First-principles data

- fluorite-type platinum dialuminide: GGA-PBEsol density of states N(E) averaged over approximately EF ± 0.2 eV 0.395 states/eV per atom, average band velocity magnitude at EF 9.854 10⁵ m/s
- HgBa2CuO4 in P4/mmm, -3% biaxial strain in the (001) plane: DFT-LDA a-axis length 3.688 Å, unit cell dimension c 9.625 Å, D_calc 7.645 g/cm^3, mean nearest-neighbour distance 2.090 Å, shortest bond length from O to its first coordination sphere 1.844 Å, longest O–neighbour distance in the first coordination sphere 1.955 Å; vs experiment: unstrained HgBa2CuO4 (P4/mmm): a = 3.878, c = 9.507 Å
- HgTe in P3221, +2.25% biaxial strain in the (0001) plane, other dimensions held: PET-MAD-S 1.6 (machine-learned potential) (remark: without LO-TO splitting) highest-frequency Γ mode without LO–TO splitting 182 cm⁻¹; vs experiment: HgTe (zinc blende, F-43m): highest zone-centre phonon 116 cm⁻¹ (film, 1.5 K, resonant Raman scattering)
- In2GaAlO6 in R3: GGA-PBE directional harmonic mean hole mass ⟨1/mh*⟩⁻¹ 1.957 m₀
- δ-AuSn in P63/mmc, at 1 GPa: GGA-PBEsol volume per atom 22 Å3/atom; vs experiment: AuSn (P63/mmc) at ambient pressure: volume 22.35 Å³/atom (diffraction)
- Rb3NaMg4F12 in Im-3m: GGA-PBE electron effective mass 0.50 m₀
- EuAl4 in I4/mmm: GGA-PBE total magnetic moment per atom 1.4 μB per atom; vs experiment: saturation moment per atom 1.36 μB (tetragonal BaAl4-type, single crystal, in a saturating field, 2 K, magnetisation versus field)
- BaFe2PbO6 in P4/mmm, -2.4% biaxial strain in the (001) plane, other dimensions held: GGA-PBEsol (remark: doubtful) strain energy 16.98 meV per atom
- HfZr in P-6m2, +1.5% biaxial strain in the (0001) plane: GGA-PBEsol a-axis length 3.217 Å, unit cell dimension c 5.011 Å, D_calc 9.975 g/cm^3, mean nearest-neighbour distance 3.119 Å, shortest bond length from Zr to its first coordination sphere 3.119 Å, longest Zr–neighbour distance in the first coordination sphere 3.217 Å
- Ca3NiReSe7 in I4mm, at 4.5 GPa: GGA-PBEsol volume change -7.883 %
- NaTmO2 in I41/amd, -1.5% biaxial strain in the (001) plane: GGA-PBE volume per atom 13 Å3/atom
- K2NiF4-type Sr2ZrO4, at 12 GPa: GGA-PBEsol (remark: doubtful) directional harmonic mean hole mass ⟨1/mh*⟩⁻¹ 1.261 m₀
- L12 Cu3Au: revPBE volume per atom 14 Å3/atom; vs experiment: volume 13.08 Å³/atom (diffraction)
- ordered Sn0.25Ge0.75O2 in Cmmm, -1.5% uniaxial strain along [001]: GGA-PBE directional harmonic mean hole mass ⟨1/mh*⟩⁻¹ 1.430 m₀, strain energy 2.721 meV per atom, applied uniaxial stress (σ > 0 for tension) -5.496 GPa
- ScZnInO4 in R3m: DFT-LDA directional harmonic mean hole mass ⟨1/mh*⟩⁻¹ 1.903 m₀
- W5Si3 in I4/mcm: WC density of states N(E) averaged over approximately EF ± 0.4 eV 0.557 states/eV per atom
- W2MoReSeS7, free-standing 2D crystal: r²SCAN total magnetic moment per atom 0.1 μB per atom
- germanium oxide in C2221: GGA-PBE (remark: doubtful) directional harmonic mean hole mass ⟨1/mh*⟩⁻¹ 4.069 m₀
- SrPbAsI in Pmm2: PET-OMAD-S+D3(BJ) (machine-learned potential) volume per atom 43 Å3/atom
- GeP2Te4 in I-4m2: PET-OMat-S (machine-learned potential) (remark: without LO-TO splitting) highest-frequency Γ mode without LO–TO splitting 162 cm⁻¹
- Rb2PdI6 in Fm-3m, +1.5% uniaxial strain along [111]: GGA-PBEsol a-axis length 11.07 Å, D_calc 5.086 g/cm^3, mean nearest-neighbour distance 2.950 Å, shortest bond length from Rb to its first coordination sphere 3.891 Å, longest Rb–neighbour distance in the first coordination sphere 3.945 Å, strain averaged over the two transverse directions -0.368 %; vs experiment: unstrained Rb2PdI6 (Fm-3m): a = 11.185 Å (diffraction)
- Sr3LaCoO6 in R-3c: PBE+U total magnetic moment per atom 0.0 μB per atom
- Rb5CuSe3 in P-62m, +3% biaxial strain in the (11-20) plane, other dimensions held: r²SCAN (remark: doubtful) directional harmonic mean hole mass ⟨1/mh*⟩⁻¹ 3.130 m₀
- HfPbGeSiO8 in P-1: TPSS (remark: doubtful: it includes the strain energy of another functional's geometry) formation energy from the elements -2.1 eV/atom
- GeSi7 in P-43m, +1% uniaxial strain along [111]: GGA-PBE strain energy 1.057 meV per atom, applied uniaxial stress (σ > 0 for tension) 1.675 GPa
- InGaN2 in P-4m2, +3% uniaxial strain along [001]: HSE06@PBE calculated E_gap 1.2 eV; vs experiment: In0.5Ga0.5N (alloy, wurtzite, P63mc): band gap 1.75 eV (film, 295 K, optical absorption)
- BaCdSb2 in I4/mmm: GGA-PBE (remark: doubtful) unit cell dimension c 24.69 Å; vs experiment: a = 4.558, c = 24.16 Å (SrZnBi2 type, single crystal, X-ray diffraction)
- Au2ZnSiS4 in I-42m: HSE calculated lowest direct bandgap 1.437 eV
- CuSbC2O6 in R-3, at 1.5 GPa: GGA-PBEsol a-axis length 4.871 Å, unit cell dimension c 15.88 Å, D_calc 4.663 g/cm^3, mean nearest-neighbour distance 1.487 Å, shortest bond length from Sb to its first coordination sphere 2.315 Å, longest Sb–neighbour distance in the first coordination sphere 2.315 Å
- SnSb2Te4, sheet, +1% biaxial strain in its plane: HSE06@PBE calculated lowest direct bandgap 0.951 eV
- CoCu3 in I4/mmm: GGA-PBEsol calculated E_gap 0.0 eV
- Ga4As3P in P-43m, on the lattice of In4As3P: GGA-PBEsol (remark: doubtful; without LO-TO splitting) highest-frequency Γ mode without LO–TO splitting 245 cm⁻¹